Within PET-MAD-S 1.6 (machine-learned potential), tetragonal Ir$_{3}$Si in I4/mcm, no. 140 is found to have a volume of 13.7 Å³ per atom.
Within DFT-r2SCAN, tetragonal Tl$_{2}$CuAuI$_{6}$ in I4/mmm, no. 139 is found to have a volume of 37.7 Å³ per atom.
Within DFT-PBEsol, orthorhombic RhCu$_{3}$Ag$_{2}$ in Amm2, no. 38 is found to have a volume of 13.6 Å³ per atom.
In4As3Sb in P-4m2 was studied in DFT-PBEsol, where its volume equals 29.6 Å³ per atom.
K2SrCd2Te4 in C2/m (-0.8% biaxial strain in the (010) plane) was studied in DFT-HSE06, where its volume equals 36.6 Å³ per atom.
hexagonal AlSn in P-6m2, no. 187 was studied in DFT-r2SCAN, where its volume equals 22.1 Å³ per atom.
Hf4Zr2GaBi2 in Amm2 was studied in DFT-r2SCAN, where its volume equals 22.2 Å³ per atom.
C6H4S4 in P-1 (at 3 GPa) was studied in rVV10, where its volume equals 12.3 Å³ per atom. In experiments on C6H4S4 (P-1) at ambient pressure, the volume is 14.46 Å³/atom (100 K, diffraction).
tetragonal AgCuIn$_{2}$Se$_{4}$ in I-42m, no. 121 was studied in DFT-r2SCAN, where its volume equals 26.2 Å³ per atom.
Ti4Rh4AsP3 in P-43m was studied in revTPSS, where its volume equals 15.8 Å³ per atom.
Within DFT-PBEsol, cubic VSi in P2$_{1}$3, no. 198 is found to have a volume of 12.9 Å³ per atom.
Within MEAM (force field), tetragonal Mn$_{5}$Fe$_{2}$Ni$_{7}$ in P4/mmm, no. 123 (+3.6% biaxial strain in the (001) plane) is found to have a volume of 11.9 Å³ per atom.
NiMoH6 in R-3m was studied in vdW-DF2, where its volume equals 6.4 Å³ per atom.
Within PET-OMat-S (machine-learned potential), zircon-type YVO$_{4}$ (-2% biaxial strain in the (100) plane) is found to have a volume of 13.4 Å³ per atom. Measurements on unstrained YVO4 (I41/amd) find a volume of 13.28 Å³/atom (diffraction).
rhombohedral BaSrZr$_{2}$O$_{6}$ in R3m, no. 160 (at 10 GPa) was studied in MACE-MPA-0 (machine-learned potential), where its volume equals 14.3 Å³ per atom.
Nb (-0.8% biaxial strain in the (110) plane) was studied in GFN1-xTB (tight binding), where its volume equals 19.0 Å³ per atom. As measured, unstrained Nb (Im-3m) has a volume of 17.98 Å³/atom (diffraction).
Within HSEsol, monoclinic HfV$_{2}$N$_{3}$ in P2$_{1}$/m, no. 11 is found to have a volume of 9.5 Å³ per atom.
MoW6 in C2/m was studied in DFT-r2SCAN, where its volume equals 15.9 Å³ per atom.
tetragonal CuAuInAlTe$_{4}$ in I-4, no. 82 (+0.8% biaxial strain in the (110) plane) was studied in DFT-r2SCAN, where its volume equals 30.4 Å³ per atom.
trigonal AgGaP$_{2}$Se$_{6}$ in P-31c, no. 163 (+0.5% biaxial strain in the (0001) plane) was studied in r2SCAN+D3(BJ), where its volume equals 23.6 Å³ per atom. As measured, unstrained AgGaP2Se6 (P-31c) has a volume of 23.44 Å³/atom (diffraction).
orthorhombic Cu$_{2}$CdSnS$_{2}$Se$_{2}$ in Fmm2, no. 42 was studied in PET-MAD-S 1.6 (machine-learned potential), where its volume equals 22.8 Å³ per atom.
monoclinic Ag$_{5}$BiO$_{5}$ in C2/m, no. 12 (+0.8% biaxial strain in the (001) plane) was studied in DFT-PBEsol, where its volume equals 14.2 Å³ per atom.
orthorhombic CoPdNi$_{3}$ in Imm2, no. 44 (+1.2% uniaxial strain along [001]) was studied in DFT-PBEsol, where its volume equals 11.4 Å³ per atom.
Within DFT-HSE06, orthorhombic Sc$_{2}$S$_{3}$ in Fddd, no. 70 (-1.2% biaxial strain in the (001) plane) is found to have a volume of 20.9 Å³ per atom.
Within DFT-r2SCAN, TiFePd2 in I4/mmm (remark: doubtful) is found to have a volume of 14.3 Å³ per atom.
hexagonal HfZnGa in P6$_{3}$/mmc, no. 194 was studied in r2SCAN+D3(BJ), where its volume equals 16.3 Å³ per atom.
Within DFT-r2SCAN, WRu in Imma is found to have a volume of 15.1 Å³ per atom.
Within BEEF-vdW, trigonal BaLuP$_{2}$O$_{8}$ in P-3m1, no. 164 (-1% biaxial strain in the (0001) plane) is found to have a volume of 16.1 Å³ per atom.
tetragonal ThCuPO in P4/nmm, no. 129 (+2% biaxial strain in the (110) plane) was studied in MACE-MPA-0 (machine-learned potential), where its volume equals 16.1 Å³ per atom.
triclinic Ag$_{2}$CuPO$_{4}$ in P1, no. 1 (-1.6% uniaxial strain along [001]) was studied in DFT-HSE06, where its volume equals 13.1 Å³ per atom.
Within DFT-r2SCAN, orthorhombic Pd$_{10}$CdGaAs$_{2}$ in Pmmm, no. 47 (-0.5% biaxial strain in the (100) plane) is found to have a volume of 15.8 Å³ per atom.
monoclinic Ti$_{2}$HfMoC$_{4}$ in C2/m, no. 12 (+0.75% biaxial strain in the (001) plane) was studied in CHGNet 0.3.0 (machine-learned potential), where its volume equals 10.8 Å³ per atom.